Computed values

| Crystal | Symmetry | System | Functional | Calculated band gap [eV] | experimental value |
|---|---|---|---|---|---|
| CuGaSeTe | I212121, orthorhombic | (001) in-plane biaxial strain of +3% | HSE06+D3(BJ)-ATM | 1.2 | CuGaSeTe (I-42d): band gap = 1.5 eV (film, optical transmittance and reflectance) |
| Sn2S3O12 | R-3, rhombohedral | - | GLLB-SC | 4.4 | - |